formula & space group & case & theory & theoretical band gap [eV] & experiment \\
\hline
Na$_{2}$ZnGe$_{2}$S$_{6}$ & #9 & on the r2SCAN structure & HSE06 with spin-orbit coupling & 3.49 & band gap = 3.25 eV \\
hexagonal YAlO$_{3}$ & - & on the r2SCAN structure & LAK & 4.61 & - \\
demicheleite-(Cl) (BiSCl) & - & on the r2SCAN+rVV10 structure & G₀W₀@r2SCAN & 2.87 & band gap = 1.89 eV (experimental value quoted from Springer Materials) \\
defect chalcopyrite ZnGa2Se4 & I-4 & on the r2SCAN structure & r2SCANh & 2.60 & band gap = 2.2 eV (defect chalcopyrite, 298 K, approximate) \\